| Formula | Space group | Case | Method | Remark | Result | measured |
|---|---|---|---|---|---|---|
| OsRuLaSi₂ | I4̄m2 | - | r²SCAN | - | calculated band gap 0.00 eV | - |
| Cu₇Ni₂ | Immm | - | EAM (force field) | - | volume 11.6 Å³/atom | - |
| Ru7Pb3 | C2/m | - | HSE12s | - | density of states within about 0.2 eV of the Fermi level 0.388 states/eV per atom | - |
| C₆Cl₂N₄S₂ | P2₁/c | at 2 GPa | DD-RSH-CAM | - | calculated band gap 2.54 eV | - |
| CuPt | C2 | -1.2% biaxial strain in the (100) plane | r²SCAN | doubtful: the k-mesh, or the interpolation on it, may be too coarse | density of states within about 0.2 eV of the Fermi level 0.606 states/eV per atom | - |
| CaTi2O4-type Fe₃O₄ | - | at 10 GPa | PET-OMat-S (machine-learned potential) | not the ground state | volume 9.8 Å³/atom | Fe3O4 (Fd-3m) at ambient pressure: volume = 10.56 Å³/atom (diffraction) |
| InGa6P4As3 | R3m | - | vdW-DF | - | calculated band gap 0.86 eV | - |
| In₃AsSb₂ | P3̄m1 | +0.8% uniaxial strain along [0001] | OFR2 | - | calculated band gap 0.00 eV | - |
| W2Mo2Ni | P1 | -0.75% biaxial strain in the (001) plane | r²SCAN | - | volume 14.9 Å³/atom | - |
| C9H9ClN2O2 | P-1 | +0.8% biaxial strain in the (001) plane | r²SCAN+D3(BJ)-ATM | - | electron effective mass 2.74 m_e | - |
| Al₃Pu | R3̄m | - | BEEF-vdW | not the ground state | magnetic moment 1.37 μB/atom | - |
| Al₃Co₆Y₂B | P6̄m2 | -2% uniaxial strain along [0001] | PBEsol | doubtful | energy relative to the unstrained cell 1.863 meV/atom | - |
| PtZn₂O₄ | Imma | Imma order with 46% unlike pairs | PBEsol | - | energy relative to the Cmmm order 209.2 meV/atom | - |
| Al₅Ni₃IrRu | P4mm | - | SCAN | - | density of states within about 0.2 eV of the Fermi level 0.425 states/eV per atom | - |
| Au6PbBi | Pmm2 | - | PBEsol | - | volume 20.4 Å³/atom | - |
| FeHf₃ | Pm3̄n | - | PBEsol | not the ground state | density of states within about 0.2 eV of the Fermi level 1.436 states/eV per atom; spin polarisation near the Fermi level -14.45 %; elastic constant C11 140.7 GPa; elastic constant C12 81.68 GPa; elastic constant C44 -55.14 GPa; largest spin moment on one atom 1.436 μB | - |